Simulation summary

At the PET-MAD-S 1.6 (machine-learned potential) level, GeBi2Te4 (R-3m) shows an energy of formation of 0.01 eV per atom. As measured, it has a formation enthalpy of -149.8 kJ/mol (powder, 298 K, EMF of concentration cells). According to r²SCAN, cerium hexaboride (CeB<sub>6</sub>) (Pm-3m) (uniaxial [111] strain of +1%) has a lowest optical phonon at the zone centre (negative if imaginary) of 172.1 cm⁻¹. At the PBE level, LiMnAsO4 (I-4) (+0.8% uniaxial strain along [001]) shows a volume of 14.1 Å³ per atom. According to PBEsol, Sr<sub>2</sub>TiMnO<sub>6</sub> (P4/mmm) (pressurized to 4 GPa) (remark: not the ground state; doubtful) has a density of states within about 0.2 eV of the Fermi level of 0.081 states/eV per atom and a spin polarisation near the Fermi level of 97.50 %. At the r2SCAN+rVV10 level, ZrTiCo<sub>2</sub>Bi<sub>2</sub> (P-4m2) shows a theoretical smallest direct gap of 1.098 eV. According to HSE06, HgCd<sub>7</sub>S<sub>6</sub>Te<sub>2</sub> (P3m1) has a theoretical band gap of 0.40 eV. According to PET-OMat-S (machine-learned potential), Al2Cu (P-3m1) (+1% biaxial strain in the (0001) plane) has a volume of 14.9 Å³ per atom. Measurements on unstrained Al2Cu (I4/mcm) find a volume of 14.96 Å³/atom (diffraction). According to HSE06@PBE, Li<sub>6</sub>O<sub>2</sub>ClBr (P4/mmm) ((001) plane strained biaxially by +1%) has a theoretical smallest direct gap of 6.164 eV.